Relaxed structures from a DFT study of Er on C's site in Si2CN4 (Aea2)

They can include metastable forms and reference structures, such as a clean host or a free molecule. Learned potentials proposed many of the starting structures, and made any amorphous part.

A periodic cell (C11ErN48Si24, charge -1), relaxed in r2SCAN with forces of up to 0.10 eV/Å left:
84
Lattice="10.9346 0 0 5.4673 -6.963 -7.2743 5.4673 6.963 -7.2743" pbc="T T T"
C 16.327 0.075 -14.4
C 10.971 -0.047 -14.347
N 19.061 1.173 -11.953
C 13.644 -0.022 -11.881
N 13.429 1.167 -11.863
N 13.815 -1.211 -11.835
Er 9.957 0.414 -11.746
N 9.609 -1.703 -11.204
Si 10.242 -2.763 -9.887
Si 7.595 -4.149 -9.694
Si 13.051 -4.085 -9.688
Si 15.82 -2.822 -9.696
Si 11.407 2.779 -9.668
Si 16.893 2.805 -9.735
Si 8.681 4.164 -9.723
Si 14.145 4.167 -9.688
N 10.983 1.121 -9.594
N 16.28 -1.216 -9.458
C 16.414 -0.016 -9.47
N 16.537 1.181 -9.403
C 10.884 -0.031 -9.121
N 11.557 -3.649 -8.996
N 14.297 -3.127 -8.953
N 7.449 3.227 -8.97
N 10.193 3.762 -8.952
N 16.989 -3.848 -8.933
N 8.814 -3.233 -8.929
N 10.703 -1.178 -8.854
N 12.923 3.193 -8.936
N 15.656 3.753 -8.95
Si 5.919 -4.156 -7.254
Si 11.381 -4.037 -7.335
Si 8.65 -2.815 -7.29
Si 14.12 -2.786 -7.269
Si 7.676 2.802 -7.327
Si 15.878 4.059 -7.274
Si 10.364 4.204 -7.289
N 10.975 -5.69 -7.152
N 8.222 1.2 -7.229
Si 13.112 2.888 -7.241
C 8.19 -0.005 -7.131
N 5.434 5.72 -7.134
N 10.724 5.834 -7.062
N 8.168 -1.205 -6.99
N 13.891 -1.121 -7.008
C 13.674 0.062 -7.021
N 13.469 1.254 -6.983
N 5.523 -5.809 -6.806
N 7.436 -3.808 -6.517
N 12.871 -3.693 -6.544
N 15.636 -3.192 -6.518
N 10.147 -3.141 -6.512
N 6.148 3.066 -6.539
N 11.587 3.242 -6.531
N 8.851 3.806 -6.538
N 14.361 3.835 -6.483
N 6.351 0.826 -4.963
Si 13.091 -4.252 -4.877
Si 6.071 2.51 -4.878
Si 11.447 2.859 -4.859
Si 8.695 4.113 -4.854
Si 7.602 -4.16 -4.845
Si 4.842 -2.861 -4.832
Si 10.333 -2.807 -4.845
C 5.832 -0.234 -4.728
N 11.096 1.207 -4.67
Si 14.43 3.889 -4.728
C 10.875 0.022 -4.637
N 10.653 -1.164 -4.549
N 5.365 -1.311 -4.446
N 6.031 -3.936 -4.116
N 11.542 -3.783 -4.12
N 8.791 -3.164 -4.091
N 3.314 -3.094 -4.122
N 7.488 3.161 -4.11
N 12.923 3.245 -4.084
N 10.202 3.771 -4.097
N 4.692 2.87 -4.005
C 2.666 -0.007 -2.168
C 8.145 0.037 -2.159
N 2.373 1.158 -2.19
N 2.933 -1.179 -2.067
N 8.341 -1.159 -2.128
N 7.96 1.229 -2.128

A periodic cell (C11ErN48Si24, charge +3), relaxed in HSE06:
84
Lattice="10.9346 0 0 5.4673 -6.963 -7.2743 5.4673 6.963 -7.2743" pbc="T T T"
C 16.434 -0.054 -14.31
N 10.966 0.12 -13.988
N 13.758 -1.19 -11.918
C 13.668 0.005 -11.902
N 18.955 1.211 -11.856
C 19.104 0.023 -11.825
N 13.584 1.2 -11.844
N 19.249 -1.168 -11.749
Si 7.657 -4.19 -9.703
Si 13.132 -4.074 -9.695
Si 10.389 -2.847 -9.674
Si 15.832 -2.704 -9.708
Si 11.483 2.745 -9.681
Si 16.915 2.861 -9.698
Si 8.772 4.083 -9.682
Si 14.17 4.13 -9.707
N 16.368 -1.155 -9.371
C 10.957 -0.063 -9.398
C 16.419 0.051 -9.43
N 11.219 1.106 -9.416
N 16.476 1.247 -9.433
N 10.701 -1.235 -9.318
N 16.991 -3.866 -8.973
N 11.61 -3.848 -8.951
N 15.711 3.896 -8.956
N 8.872 -3.295 -8.929
N 14.337 -3.092 -8.936
N 7.484 3.228 -8.935
N 12.979 3.206 -8.919
N 10.253 3.692 -8.928
N 16.183 6.186 -7.451
Si 11.463 -4.195 -7.266
Si 8.727 -2.831 -7.276
Si 7.65 2.817 -7.268
Si 10.414 4.093 -7.262
Si 15.847 4.204 -7.274
Si 5.994 -4.031 -7.248
Si 14.159 -2.762 -7.246
Si 13.163 2.845 -7.24
N 8.326 -1.209 -7.053
C 8.109 -0.024 -7.072
N 11.142 -5.829 -7.005
C 13.753 0.058 -6.98
N 7.881 1.156 -7.044
N 13.646 1.254 -6.959
N 10.803 5.72 -7.036
N 13.871 -1.136 -6.936
N 7.496 -3.818 -6.518
N 12.963 -3.762 -6.519
N 10.228 -3.22 -6.532
N 15.677 -3.212 -6.488
N 11.623 3.114 -6.494
N 6.158 3.327 -6.506
N 8.902 3.729 -6.514
N 14.338 3.925 -6.513
Si 10.387 -2.843 -4.879
Si 8.706 4.157 -4.863
Si 7.67 -4.168 -4.824
Si 13.136 -4.125 -4.843
Si 4.953 -2.808 -4.802
Si 5.971 2.846 -4.842
Si 11.445 2.84 -4.82
Si 14.182 4.197 -4.803
N 10.749 -1.145 -4.725
C 5.48 0.011 -4.658
N 5.594 1.206 -4.66
N 5.376 -1.187 -4.603
C 10.885 0.028 -4.627
N 10.994 1.216 -4.306
N 6.157 -3.817 -4.08
N 11.624 -3.722 -4.088
N 3.423 -3.158 -4.086
N 8.875 -3.142 -4.105
N 12.979 3.149 -4.087
N 7.5 3.177 -4.095
N 4.758 3.797 -4.077
N 10.229 3.828 -4.088
N 8.34 -1.131 -2.22
C 2.684 -0.055 -2.151
C 8.171 0.045 -2.218
N 3.066 -1.169 -2.135
N 2.139 1.058 -2.104
N 8.309 1.268 -2.132
Er 10.696 0.775 -1.893

A periodic cell (C11ErN48Si24, charge +2, net moment 1 μB), relaxed in HSE06 with forces of up to 0.10 eV/Å left:
84
Lattice="10.9346 0 0 5.4673 -6.963 -7.2743 5.4673 6.963 -7.2743" pbc="T T T"
C 16.376 0.046 -14.285
N 19.005 1.227 -11.927
N 13.863 -1.22 -11.84
C 13.681 -0.039 -11.785
C 19.116 0.039 -11.842
N 19.218 -1.15 -11.706
N 13.503 1.145 -11.673
Si 7.674 -4.145 -9.681
Si 13.061 -4.065 -9.658
Si 8.739 4.081 -9.664
Si 14.239 4.218 -9.678
Si 15.893 -2.887 -9.638
Si 10.34 -2.724 -9.635
Si 16.93 2.763 -9.636
Si 11.505 2.868 -9.626
N 16.344 -1.253 -9.385
N 10.614 -1.079 -9.369
C 16.392 -0.049 -9.395
N 16.435 1.163 -9.361
C 10.912 0.083 -9.348
N 11.206 1.246 -9.267
N 17.05 -4.018 -8.92
N 11.581 -3.667 -8.898
N 8.831 -3.181 -8.886
N 14.356 -3.21 -8.908
N 7.531 3.102 -8.908
N 13.023 3.33 -8.889
N 10.263 3.849 -8.915
N 15.831 3.991 -8.925
N 16.534 -6.42 -7.517
Si 5.935 -4.512 -7.238
Si 11.422 -4.086 -7.24
Si 8.602 -2.877 -7.201
Si 14.22 -2.812 -7.232
Si 7.653 2.801 -7.207
Si 13.237 2.908 -7.226
Si 10.419 4.178 -7.229
Si 15.942 4.481 -7.176
N 5.396 6.242 -7.061
N 11.094 -5.731 -7.018
N 14.041 -1.121 -7.016
C 13.838 0.07 -7.034
N 13.646 1.264 -7.009
N 10.714 5.823 -6.972
N 8.153 -1.26 -6.895
C 8.01 -0.062 -6.936
N 7.852 1.133 -6.918
N 7.461 -4.018 -6.495
N 12.915 -3.662 -6.476
N 15.689 -3.435 -6.49
N 10.164 -3.17 -6.483
N 11.687 3.237 -6.503
N 6.177 3.402 -6.473
N 8.93 3.713 -6.476
N 14.41 3.987 -6.495
Si 4.961 -2.857 -4.853
Si 11.49 2.861 -4.85
Si 7.659 -4.222 -4.779
Si 13.135 -4.113 -4.829
Si 10.385 -2.864 -4.825
Si 5.948 2.868 -4.829
Si 8.732 4.109 -4.808
Si 14.193 4.232 -4.792
N 5.323 -1.189 -4.734
C 5.435 0.013 -4.737
C 10.965 -0.016 -4.715
N 5.537 1.215 -4.702
N 11.138 1.163 -4.675
N 10.83 -1.209 -4.488
N 3.433 -3.159 -4.069
N 8.875 -3.176 -4.063
N 7.482 3.165 -4.065
N 12.989 3.185 -4.076
N 6.168 -3.779 -4.035
N 11.617 -3.789 -4.038
N 10.243 3.719 -4.044
N 4.756 3.84 -4.033
N 2.685 1.143 -2.273
N 8.768 -1.011 -2.222
C 2.809 -0.037 -2.224
C 8.216 0.09 -2.182
N 2.645 -1.253 -2.132
Er 11.173 -0.656 -2.074
N 7.805 1.195 -2.102

A periodic cell (C11ErN48Si24, charge +1), relaxed in HSE06 with forces of up to 0.14 eV/Å left:
84
Lattice="10.9346 0 0 5.4673 -6.963 -7.2743 5.4673 6.963 -7.2743" pbc="T T T"
C 16.371 0.049 -14.285
N 18.999 1.222 -11.919
N 13.87 -1.216 -11.822
C 13.68 -0.035 -11.779
C 19.122 0.034 -11.846
N 19.234 -1.153 -11.715
N 13.502 1.149 -11.669
Si 7.676 -4.143 -9.681
Si 13.056 -4.071 -9.654
Si 8.735 4.096 -9.668
Si 14.252 4.222 -9.668
Si 15.901 -2.899 -9.632
Si 10.334 -2.724 -9.633
Si 16.924 2.786 -9.625
Si 11.507 2.876 -9.624
N 16.336 -1.251 -9.39
N 10.613 -1.075 -9.385
C 16.396 -0.045 -9.396
C 10.909 0.087 -9.357
N 16.452 1.166 -9.359
N 11.201 1.251 -9.271
N 17.054 -4.028 -8.928
N 11.579 -3.657 -8.891
N 8.826 -3.166 -8.882
N 14.357 -3.22 -8.909
N 7.532 3.117 -8.905
N 13.025 3.328 -8.887
N 10.26 3.854 -8.914
N 15.831 4 -8.92
N 16.448 -6.327 -7.493
Si 5.918 -4.632 -7.252
Si 11.416 -4.079 -7.234
Si 8.586 -2.882 -7.192
Si 14.236 -2.837 -7.227
Si 7.641 2.815 -7.202
Si 13.242 2.902 -7.222
Si 10.418 4.177 -7.226
Si 15.959 4.546 -7.159
N 5.517 6.172 -7.116
N 11.076 -5.726 -7.017
N 14.04 -1.139 -7.019
C 13.83 0.051 -7.041
N 13.628 1.244 -7.023
N 10.725 5.823 -6.973
N 8.155 -1.253 -6.895
C 8.018 -0.055 -6.94
N 7.87 1.142 -6.928
N 7.455 -4.02 -6.496
N 12.914 -3.671 -6.474
N 15.698 -3.454 -6.496
N 10.16 -3.161 -6.478
N 11.683 3.23 -6.503
N 6.163 3.375 -6.472
N 8.927 3.723 -6.473
N 14.412 3.959 -6.488
Si 4.964 -2.875 -4.871
Si 7.658 -4.217 -4.789
Si 13.133 -4.117 -4.824
Si 10.384 -2.86 -4.815
Si 5.945 2.86 -4.835
Si 11.486 2.857 -4.847
Si 8.727 4.113 -4.803
Si 14.194 4.22 -4.8
N 5.321 -1.201 -4.738
C 5.435 0 -4.736
C 10.968 -0.019 -4.701
N 5.542 1.201 -4.694
N 11.14 1.162 -4.676
N 10.831 -1.209 -4.484
N 3.437 -3.166 -4.071
N 8.874 -3.176 -4.057
N 7.477 3.168 -4.062
N 12.982 3.194 -4.075
N 6.169 -3.78 -4.031
N 11.615 -3.796 -4.038
N 10.239 3.721 -4.044
N 4.753 3.826 -4.027
C 2.829 -0.019 -2.254
N 2.746 1.167 -2.311
N 2.671 -1.231 -2.161
N 8.74 -1.007 -2.23
C 8.195 0.092 -2.183
N 7.762 1.192 -2.112
Er 11.156 -0.566 -1.989

A periodic cell (C11ErN48Si24, net moment 1 μB), relaxed in HSE06:
84
Lattice="10.9346 0 0 5.4673 -6.963 -7.2743 5.4673 6.963 -7.2743" pbc="T T T"
C 16.399 -0.004 -14.327
Er 10.926 0.006 -12.605
N 13.152 1.093 -11.959
N 19.639 -1.093 -11.949
C 13.687 -0.003 -11.909
C 19.109 0.005 -11.899
N 14.065 -1.13 -11.828
N 18.739 1.135 -11.818
Si 7.677 -4.13 -9.706
Si 13.178 -4.14 -9.706
Si 10.428 -2.865 -9.715
Si 15.902 -2.829 -9.703
Si 16.888 2.836 -9.7
Si 11.432 2.858 -9.718
Si 8.684 4.143 -9.704
Si 14.178 4.135 -9.706
N 10.851 -1.203 -9.583
N 11.014 1.194 -9.596
N 16.315 -1.193 -9.522
C 10.933 -0.004 -9.542
C 16.396 0.004 -9.525
N 16.477 1.202 -9.5
N 17.106 -3.788 -8.95
N 8.911 -3.167 -8.963
N 14.375 -3.153 -8.954
N 7.48 3.164 -8.956
N 12.947 3.165 -8.964
N 11.653 -3.794 -8.948
N 10.206 3.781 -8.95
N 15.684 3.799 -8.95
Si 11.465 -4.15 -7.275
Si 5.903 -4.146 -7.26
Si 8.716 -2.823 -7.285
Si 14.179 -2.782 -7.281
Si 7.675 2.784 -7.285
Si 13.143 2.823 -7.287
Si 10.395 4.143 -7.279
Si 15.952 4.154 -7.258
N 13.601 -1.199 -7.078
C 8.28 -0.001 -7.081
C 13.577 0 -7.076
N 8.246 1.198 -7.099
N 11.059 -5.774 -7.012
N 8.338 -1.197 -7.022
N 13.53 1.198 -7.033
N 10.804 5.767 -7.031
N 5.204 -5.574 -6.807
N 5.712 5.582 -6.802
N 7.49 -3.778 -6.556
N 6.132 2.957 -6.551
N 14.366 3.782 -6.555
N 12.987 -3.81 -6.529
N 10.241 -3.175 -6.537
N 15.725 -2.95 -6.55
N 11.617 3.169 -6.537
N 8.872 3.805 -6.53
Si 7.604 -4.134 -4.895
Si 13.08 -4.136 -4.853
Si 4.879 -2.755 -4.856
Si 10.355 -2.809 -4.859
Si 6.045 2.761 -4.857
Si 11.502 2.808 -4.858
Si 8.78 4.138 -4.856
Si 14.254 4.136 -4.893
N 10.602 -1.155 -4.598
C 10.93 0 -4.616
N 11.257 1.155 -4.593
C 5.467 0.002 -4.468
N 5.09 -1.134 -4.431
N 5.845 1.139 -4.432
N 6.12 -3.719 -4.115
N 11.594 -3.732 -4.1
N 3.402 -3.254 -4.096
N 8.869 -3.278 -4.102
N 7.52 3.265 -4.095
N 12.988 3.28 -4.102
N 4.802 3.718 -4.112
N 10.262 3.73 -4.101
N 8.278 -1.2 -2.256
C 8.21 0 -2.257
N 2.629 1.202 -2.259
N 2.831 -1.19 -2.217
C 2.718 0.004 -2.25
N 8.117 1.196 -2.236

A periodic cell (C11ErN48Si24, charge -1), relaxed in HSE06:
84
Lattice="10.9346 0 0 5.4673 -6.963 -7.2743 5.4673 6.963 -7.2743" pbc="T T T"
C 16.382 0.021 -14.31
N 13.726 -1.121 -12.024
C 19.142 0.011 -11.906
N 19 1.203 -11.896
N 19.27 -1.18 -11.848
C 13.626 0.032 -11.561
N 13.443 1.17 -11.304
Si 14.118 4.039 -9.757
Si 13.104 -4.206 -9.71
Si 7.677 -4.057 -9.691
Si 15.849 -2.882 -9.665
Si 10.414 -2.802 -9.747
N 10.943 -1.193 -9.656
Si 11.384 2.817 -9.714
Si 16.856 2.785 -9.689
Si 8.652 4.159 -9.675
C 10.922 0.006 -9.561
C 16.408 -0.06 -9.453
N 16.194 -1.243 -9.421
N 16.631 1.116 -9.444
N 10.91 1.2 -9.433
N 11.593 -3.8 -8.956
N 8.889 -3.076 -8.956
N 15.603 3.686 -8.963
N 17.098 -3.821 -8.9
N 14.329 -3.249 -8.949
N 12.879 3.149 -8.936
N 7.434 3.2 -8.936
N 10.167 3.806 -8.937
N 9.072 -0.826 -7.388
Si 11.432 -4.114 -7.275
Si 14.181 -2.855 -7.28
Si 8.809 -2.511 -7.298
Si 13.066 2.802 -7.269
Si 7.579 2.859 -7.253
Si 10.341 4.161 -7.267
Si 15.824 4.243 -7.296
C 8.557 0.229 -7.157
Si 6.229 -3.875 -7.146
N 13.82 -1.203 -7.104
C 13.599 -0.024 -7.07
N 5.366 5.783 -7.097
N 11.087 -5.759 -6.998
N 13.376 1.154 -6.99
N 10.698 5.802 -7.024
N 8.087 1.3 -6.887
Er 7.193 6.543 -6.893
N 12.938 -3.77 -6.515
N 10.224 -3.165 -6.527
N 15.657 -3.232 -6.503
N 6.056 3.099 -6.538
N 11.53 3.169 -6.509
N 14.28 3.765 -6.539
N 8.775 3.925 -6.537
N 6.865 -5.245 -6.35
N 7.432 -2.869 -6.423
Si 7.508 -4.191 -5.044
Si 5.949 2.799 -4.867
Si 14.159 4.154 -4.885
Si 13.089 -4.145 -4.841
Si 10.32 -2.875 -4.831
Si 4.864 -2.807 -4.838
Si 11.413 2.794 -4.832
Si 8.675 4.184 -4.817
N 10.69 -1.22 -4.559
N 5.104 -1.148 -4.61
C 5.399 0.01 -4.588
C 10.881 -0.036 -4.585
N 11.082 1.153 -4.559
N 5.668 1.175 -4.498
N 11.568 -3.829 -4.097
N 6.086 -3.722 -4.076
N 8.826 -3.319 -4.142
N 3.328 -3.126 -4.077
N 7.461 3.205 -4.096
N 12.922 3.214 -4.091
N 4.714 3.735 -4.115
N 10.187 3.764 -4.082
N 8.259 -1.263 -2.303
C 8.136 -0.074 -2.273
N 2.679 1.235 -2.282
C 2.759 0.047 -2.222
N 7.994 1.124 -2.215
N 2.785 -1.149 -1.965

A periodic cell (C11ErN48Si24, charge -2, net moment 1 μB), relaxed in HSE06 with forces of up to 0.16 eV/Å left:
84
Lattice="10.9346 0 0 5.4673 -6.963 -7.2743 5.4673 6.963 -7.2743" pbc="T T T"
C 16.413 -0.029 -14.304
N 13.776 -1.086 -12.163
C 19.128 -0.029 -11.862
N 18.999 1.166 -11.857
N 19.236 -1.224 -11.798
C 13.647 0.045 -11.66
N 13.469 1.17 -11.342
Si 13.119 -4.2 -9.708
Si 10.413 -2.836 -9.724
Si 15.843 -2.849 -9.652
Si 11.407 2.806 -9.703
Si 16.887 2.804 -9.671
Si 14.136 4.034 -9.746
Si 8.673 4.216 -9.661
Si 7.668 -4.174 -9.627
N 10.956 -1.227 -9.636
C 10.958 -0.026 -9.564
N 10.971 1.17 -9.456
N 16.064 -1.185 -9.416
C 16.372 -0.023 -9.439
N 16.678 1.132 -9.42
N 15.619 3.689 -8.953
N 11.605 -3.832 -8.943
N 17.097 -3.735 -8.875
N 14.331 -3.252 -8.928
N 8.895 -3.12 -8.941
N 12.905 3.14 -8.919
N 7.461 3.214 -8.932
N 10.189 3.766 -8.927
N 9.12 -0.829 -7.391
Si 11.437 -4.161 -7.262
Si 14.167 -2.868 -7.258
Si 8.832 -2.518 -7.297
Si 13.112 2.797 -7.252
Si 7.603 2.86 -7.259
Si 10.385 4.114 -7.264
Si 15.855 4.286 -7.29
C 8.556 0.209 -7.182
N 5.397 5.827 -7.157
Er 7.222 6.721 -7.181
Si 6.233 -3.807 -7.13
N 13.718 -1.236 -7.069
C 13.597 -0.042 -7.054
N 11.045 -5.797 -6.994
N 13.468 1.15 -6.996
N 10.821 5.74 -7.01
N 8.022 1.256 -6.938
N 12.954 -3.837 -6.503
N 10.243 -3.187 -6.518
N 15.658 -3.18 -6.486
N 6.09 3.142 -6.528
N 11.575 3.128 -6.488
N 8.842 3.844 -6.525
N 14.308 3.777 -6.514
N 7.454 -2.822 -6.404
N 6.827 -5.182 -6.326
Si 7.507 -4.179 -5.032
Si 5.978 2.821 -4.865
Si 13.112 -4.17 -4.817
Si 10.339 -2.889 -4.824
Si 4.869 -2.789 -4.814
Si 11.424 2.776 -4.805
Si 14.158 4.109 -4.844
Si 8.701 4.209 -4.841
N 10.713 -1.235 -4.555
N 5.131 -1.132 -4.588
C 5.428 0.025 -4.578
C 10.863 -0.045 -4.572
N 5.722 1.186 -4.514
N 11.002 1.152 -4.546
N 11.585 -3.841 -4.087
N 6.103 -3.696 -4.054
N 8.844 -3.318 -4.131
N 3.345 -3.143 -4.067
N 12.948 3.123 -4.058
N 7.481 3.248 -4.085
N 4.73 3.722 -4.097
N 10.212 3.793 -4.073
C 2.791 0.036 -2.491
N 8.266 -1.266 -2.296
C 8.153 -0.075 -2.284
N 8.021 1.125 -2.247
N 2.857 -1.137 -1.938
N 2.44 1.145 -1.937

A periodic cell (C11ErN48Si24, charge -3), relaxed in HSE06 with forces of up to 0.11 eV/Å left:
84
Lattice="10.9346 0 0 5.4673 -6.963 -7.2743 5.4673 6.963 -7.2743" pbc="T T T"
C 16.418 -0.037 -14.289
N 13.787 -1.095 -12.146
C 19.131 -0.027 -11.858
N 19.247 -1.221 -11.799
N 18.994 1.168 -11.848
C 13.653 0.042 -11.674
N 13.487 1.171 -11.351
Si 13.118 -4.201 -9.701
Si 10.404 -2.847 -9.715
Si 11.398 2.809 -9.693
Si 16.897 2.813 -9.665
Si 14.136 4.028 -9.742
Si 8.664 4.284 -9.651
Si 7.664 -4.234 -9.614
Si 15.847 -2.847 -9.643
N 10.954 -1.235 -9.625
C 10.96 -0.033 -9.555
N 16.041 -1.174 -9.416
C 16.366 -0.017 -9.441
N 16.689 1.134 -9.425
N 10.978 1.163 -9.449
N 11.607 -3.834 -8.933
N 17.098 -3.715 -8.862
N 14.33 -3.254 -8.921
N 8.89 -3.124 -8.937
N 12.902 3.14 -8.913
N 7.468 3.218 -8.932
N 15.614 3.675 -8.947
N 10.187 3.764 -8.917
N 9.119 -0.83 -7.387
Si 11.436 -4.167 -7.252
Si 8.83 -2.525 -7.298
Si 7.603 2.867 -7.262
Si 10.383 4.111 -7.26
Si 15.852 4.301 -7.289
Er 7.199 6.766 -7.324
Si 14.171 -2.872 -7.249
C 8.544 0.205 -7.188
Si 13.112 2.796 -7.244
N 16.289 5.849 -7.189
Si 6.241 -3.804 -7.123
N 13.714 -1.242 -7.068
C 13.597 -0.047 -7.051
N 11.054 -5.804 -6.982
N 13.47 1.146 -7.012
N 7.997 1.247 -6.956
N 10.837 5.732 -6.981
N 12.955 -3.839 -6.496
N 10.245 -3.187 -6.512
N 15.66 -3.182 -6.479
N 11.577 3.124 -6.483
N 6.095 3.159 -6.521
N 8.855 3.814 -6.507
N 14.309 3.77 -6.506
N 7.457 -2.813 -6.396
N 6.821 -5.178 -6.313
Si 7.507 -4.192 -5.027
Si 5.976 2.819 -4.861
Si 13.122 -4.158 -4.803
Si 10.338 -2.885 -4.818
Si 4.874 -2.789 -4.804
Si 11.428 2.775 -4.797
Si 14.152 4.1 -4.833
Si 8.703 4.204 -4.835
N 10.698 -1.231 -4.556
N 5.205 -1.146 -4.615
C 5.44 0.023 -4.58
C 10.855 -0.042 -4.571
N 10.965 1.158 -4.562
N 5.737 1.186 -4.524
N 11.588 -3.834 -4.083
N 8.843 -3.319 -4.126
N 3.354 -3.137 -4.061
N 7.481 3.247 -4.076
N 4.729 3.721 -4.091
N 10.213 3.793 -4.064
N 6.106 -3.704 -4.044
N 12.941 3.129 -4.049
C 2.814 0.054 -2.691
N 8.264 -1.269 -2.296
C 8.152 -0.078 -2.279
N 8.021 1.122 -2.236
N 2.857 -1.098 -1.938
N 2.393 1.108 -1.932

A periodic cell (C11ErN48Si24, charge -4, net moment 1 μB), relaxed in HSE06 with forces of up to 0.12 eV/Å left:
84
Lattice="10.9346 0 0 5.4673 -6.963 -7.2743 5.4673 6.963 -7.2743" pbc="T T T"
C 16.428 -0.039 -14.331
Er 12.762 -0.245 -14.154
N 13.49 -1.071 -11.95
C 19.122 -0.037 -11.851
N 19.267 -1.227 -11.804
N 18.942 1.154 -11.846
N 13.357 1.185 -11.532
C 12.976 0.009 -11.238
C 11.744 -0.119 -10.184
N 11.342 -1.325 -9.9
Si 10.531 -2.735 -9.776
Si 11.441 2.64 -9.774
Si 13.114 -4.216 -9.696
Si 15.837 -2.823 -9.655
N 11.223 0.99 -9.707
Si 16.874 2.833 -9.663
Si 14.114 4.02 -9.742
Si 7.713 -4.15 -9.619
Si 8.693 4.204 -9.635
C 16.354 -0.001 -9.418
N 16.648 1.158 -9.434
N 16.071 -1.166 -9.345
N 8.952 -3.061 -8.992
N 11.601 -3.871 -8.934
N 17.109 -3.706 -8.9
N 14.328 -3.247 -8.928
N 12.891 3.144 -8.907
N 7.44 3.237 -8.921
N 10.178 3.621 -8.917
N 15.608 3.705 -8.937
N 9.152 -0.814 -7.416
Si 11.43 -4.17 -7.262
Si 14.141 -2.849 -7.266
Si 8.857 -2.507 -7.343
Si 10.355 4.098 -7.278
Si 15.87 4.272 -7.264
C 8.646 0.252 -7.213
Si 13.08 2.808 -7.248
Si 7.62 2.9 -7.241
Si 6.214 -3.765 -7.149
N 13.642 -1.229 -7.083
N 10.866 5.729 -7.122
N 5.474 5.786 -7.095
C 13.538 -0.034 -7.047
N 13.437 1.16 -6.956
N 8.17 1.325 -6.957
N 11.048 -5.808 -6.946
N 12.952 -3.841 -6.496
N 10.25 -3.177 -6.519
N 15.64 -3.107 -6.504
N 7.486 -2.843 -6.457
N 6.08 3.071 -6.528
N 11.548 3.143 -6.467
N 14.297 3.776 -6.517
N 8.802 3.957 -6.496
N 6.65 -5.165 -6.353
Si 7.452 -4.277 -5.017
Si 5.991 2.784 -4.853
Si 13.089 -4.17 -4.806
Si 10.298 -2.884 -4.822
Si 4.837 -2.777 -4.814
Si 11.384 2.819 -4.78
Si 14.169 4.088 -4.839
Si 8.589 4.329 -4.773
N 10.669 -1.208 -4.569
N 4.984 -1.105 -4.604
C 5.379 0.019 -4.567
C 10.819 -0.017 -4.56
N 5.765 1.149 -4.477
N 10.956 1.183 -4.511
N 11.567 -3.81 -4.08
N 6.089 -3.615 -4.066
N 8.818 -3.326 -4.123
N 3.32 -3.151 -4.056
N 7.504 3.139 -4.088
N 12.932 3.133 -4.056
N 4.719 3.656 -4.11
N 10.181 3.863 -4.073
C 2.803 0.037 -2.421
N 8.258 -1.271 -2.281
C 8.164 -0.081 -2.238
N 8.057 1.12 -2.161
N 2.921 -1.135 -1.867
N 2.538 1.18 -1.89

A periodic cell (C11ErN48Si24, net moment 1 μB), relaxed in HSE06:
84
Lattice="10.9346 0 0 5.4673 -6.963 -7.2743 5.4673 6.963 -7.2743" pbc="T T T"
C 16.359 0.039 -14.312
Er 12.854 -0.378 -14.149
N 13.745 -1.112 -12.033
N 19.27 -1.17 -11.881
C 19.138 0.023 -11.913
N 19 1.214 -11.891
C 13.642 0.035 -11.547
N 13.457 1.175 -11.311
Si 14.102 4.041 -9.765
Si 13.102 -4.198 -9.706
Si 7.673 -4.051 -9.696
Si 15.85 -2.881 -9.664
Si 10.41 -2.794 -9.744
Si 11.373 2.815 -9.718
Si 16.864 2.775 -9.705
Si 8.652 4.167 -9.684
N 10.935 -1.188 -9.645
C 10.911 0.011 -9.553
N 16.204 -1.244 -9.422
C 16.412 -0.06 -9.449
N 16.628 1.118 -9.433
N 10.899 1.206 -9.427
N 11.589 -3.797 -8.962
N 8.884 -3.075 -8.959
N 15.6 3.68 -8.972
N 17.093 -3.835 -8.904
N 14.33 -3.246 -8.95
N 12.872 3.149 -8.943
N 7.429 3.212 -8.94
N 10.165 3.816 -8.943
N 9.022 -0.831 -7.372
Si 11.432 -4.1 -7.278
Si 14.181 -2.851 -7.282
Si 8.806 -2.519 -7.301
Si 13.041 2.79 -7.279
Si 7.599 2.864 -7.265
Si 15.778 4.117 -7.308
Si 10.337 4.173 -7.274
Si 6.216 -3.903 -7.156
N 13.827 -1.199 -7.096
C 13.603 -0.022 -7.064
C 8.519 0.228 -7.146
N 11.073 -5.744 -6.998
N 13.382 1.158 -6.984
N 5.496 5.635 -6.973
N 10.635 5.826 -7.023
N 8.055 1.305 -6.878
N 12.939 -3.77 -6.521
N 10.226 -3.151 -6.531
N 15.658 -3.245 -6.509
N 6.077 3.149 -6.53
N 11.524 3.184 -6.512
N 14.259 3.772 -6.545
N 8.769 3.939 -6.537
N 6.844 -5.294 -6.362
N 7.443 -2.933 -6.426
Si 7.503 -4.193 -5.041
Si 5.951 2.809 -4.85
Si 14.15 4.161 -4.876
Si 13.088 -4.134 -4.847
Si 10.318 -2.863 -4.836
Si 4.865 -2.806 -4.846
Si 11.409 2.796 -4.835
Si 8.683 4.181 -4.812
N 5.132 -1.151 -4.619
C 5.406 0.012 -4.616
C 10.878 -0.031 -4.584
N 11.08 1.158 -4.564
N 10.685 -1.214 -4.544
N 5.659 1.183 -4.548
N 11.563 -3.823 -4.103
N 6.078 -3.736 -4.085
N 8.821 -3.309 -4.146
N 3.326 -3.112 -4.084
N 7.46 3.214 -4.094
N 12.919 3.216 -4.096
N 4.712 3.748 -4.118
N 10.19 3.767 -4.081
N 8.296 -1.258 -2.253
C 8.143 -0.069 -2.261
N 2.677 1.238 -2.275
C 2.755 0.052 -2.228
N 7.989 1.127 -2.221
N 2.777 -1.143 -1.95
